First-principles data

Compound	Symmetry	System	Functional	Remark	Result	lab value
Al₆C₃N₂	No. 166	Ir at the Al position (next to 1 N), 1 of 24 replaced	r²SCAN+D3(BJ)-ATM	doubtful: the moment doesn't fit the electron count, so bands are partly filled on this k-mesh	theoretical largest E_g near the Fermi energy 1.627 eV; theoretical energy gap between occupied and unoccupied states 0.000 eV	-
MgTe	No. 44	+0.5% biaxial strain in the (110) plane	PBE0@PBE	-	theoretical largest E_g near the Fermi energy 3.931 eV; theoretical energy gap between occupied and unoccupied states 3.931 eV	unstrained MgTe (F-43m): band gap 3.6 eV
Y₄N₂STe₂	No. 12	neutral vacant Te site, 27 atoms per supercell	PBEsol	doubtful: the moment doesn't fit the electron count, so bands are partly filled on this k-mesh	theoretical largest E_g near the Fermi energy 0.746 eV; theoretical energy gap between occupied and unoccupied states 0.000 eV	-
In₂GaN₃	No. 146	-	HSE06	-	theoretical largest E_g near the Fermi energy 1.233 eV; theoretical energy gap between occupied and unoccupied states 1.233 eV	-
Na₂CoSnO₄	No. 10	-	HSE06	-	theoretical largest E_g near the Fermi energy 2.908 eV; theoretical energy gap between occupied and unoccupied states 2.908 eV; maximum spin magnetic moment on a single atom 2.709 μ_B	-
kyanite (Al2SiO5)	P-1	Ir substituting for Al (site 1 of 4), 1 in 8	LDA	-	theoretical largest E_g near the Fermi energy 2.487 eV; theoretical energy gap between occupied and unoccupied states 2.487 eV	undoped Al2SiO5 (kyanite, P-1): band gap 9.4 eV (300 K, normal-incidence specular reflectance)
Cu2ZnGeTe4	I-4	In substituting for Zn, 1 in 4	HSE06	-	theoretical largest E_g near the Fermi energy 0.325 eV; theoretical energy gap between occupied and unoccupied states 0.000 eV	-
Ca4Te3Se	Pm-3m	-	HISS	-	theoretical largest E_g near the Fermi energy 2.821 eV; theoretical energy gap between occupied and unoccupied states 2.821 eV	-